DFT results

Mg-Ga compound Mg2Ga (P4/nmm, No. 129) by LAK => energy of formation -0.06 eV per atom [expt.: Mg2Ga (P-62c): formation enthalpy = -35.1 kJ/mol (referred to solid Mg and solid Ga)]
Mg2ScNbO6 (C2/m) by LDA (remark: doubtful: it includes the strain energy of another functional's geometry) => energy of formation -3.19 eV per atom
monoclinic gallium oxide, -2% uniaxial strain along [010] by PBE0 => calculated smallest direct gap 5.007 eV [expt.: unstrained Ga2O3 (β, C2/m): smallest direct gap = 4.9 eV (ARPES)]
PtN2O2 (R-3m, No. 166), +3% biaxial strain in the (0001) plane by HSE06+D3 => calculated band gap 2.94 eV
Sc-Co-Sn compound Sc3Co2Sn (P4/mmm, No. 123) by r2SCAN (remark: doubtful: it relaxed to a cell whose proportions differ from the given one's by over 8%) => net moment 0.27 μB per atom
titanium monoselenide (TiSe) (Pnma, No. 62) by HSE06 => volume 17.2 Å³ per atom [expt.: volume = 17.56 Å³/atom (diffraction)]
BaO2 (Cmcm), -3.6% uniaxial strain along [010], other dimensions held by HSE06 => calculated smallest direct gap 4.506 eV
lead sesquioxide (Pb2O3) (P21/c, No. 14), +2% uniaxial strain along [100] by r2SCAN => lattice constant a 7.753 Å, lattice constant b 5.643 Å, lattice constant c 7.845 Å, density 9.733 g/cm³, mean distance to the nearest neighbour 2.186 Å, shortest distance from Pb to its first shell of neighbours 2.124 Å [expt.: unstrained Pb2O3 (monoclinic, P21/c): density = 10.05 g/cm³]
BaB2C2 (I4/mcm, No. 140) by r2SCAN (remark: without LO-TO splitting) => top optical phonon 1224 cm⁻¹
Rh-Ni compound Rh5Ni (P4/mmm, No. 123), at 4 GPa by SG4 => density of states within about 0.2 eV of the Fermi level 1.414 states/eV per atom
hafnium aluminum silicide HfAlSi (P3212, No. 153) by N12 => density of states within about 0.2 eV of the Fermi level 0.760 states/eV per atom
Zr-Pt-Ag-Au compound Zr8Pt2AgAu (I4/mmm, No. 139), -2.4% biaxial strain in the (100) plane by EAM (force field) => volume 20.9 Å³ per atom
potassium lithium cadmium selenide KLiCdSe2 (P3m1, No. 156) by PBEsol (remark: doubtful) => static permittivity 9.4
Zn-Ir-Sn compound ZnIr2Sn2 (P-3m1, No. 164), on the lattice of MgIr2Sn2 by r2SCAN => density of states within about 0.2 eV of the Fermi level 0.417 states/eV per atom, Drude plasma energy (mean over directions) 5.261 eV, Drude plasma energy (in the basal plane) 5.824 eV, Drude plasma energy (along c) 3.896 eV, resistivity times mean free path, ρλ (mean over directions) 12.69 10⁻¹⁶ Ω m², resistivity times mean free path, ρλ (in the basal plane) 10.25 10⁻¹⁶ Ω m²
BaZnS2O8 (R-3) by PBEsol => bulk modulus 59 GPa
BiSb3Te4Br4 (Cm, No. 8) by r2SCAN+D4 => mean electron mass 0.50 electron masses
Ag2SOH2 (Pmn21) by rev-vdW-DF2 => mean electron mass 1.13 electron masses
Ga2Sb4N3As3 (Pmm2, No. 25) by PBEsol (remark: without LO-TO splitting) => top optical phonon 457 cm⁻¹
Mg2SiGeP3Bi (P1) by HSE06 => calculated band gap 1.48 eV
MgPtNiAl (F-43m) by LDA => volume 13.4 Å³ per atom
ScAsO3 (R3m, No. 160) by MS1 => volume 14.9 Å³ per atom
CoTiNi2N (P4/mmm) by MS0 (remark: doubtful: it includes the strain energy of another functional's geometry) => energy of formation -0.10 eV per atom
La-Cu-Al compound LaCu3Al2 (P6/mmm, No. 191) by GAM (remark: without LO-TO splitting) => top optical phonon 331 cm⁻¹
ordered In0.5Al0.5P0.5As0.5 (R3m, No. 160), at 1 GPa by HSE06 => calculated band gap 2.09 eV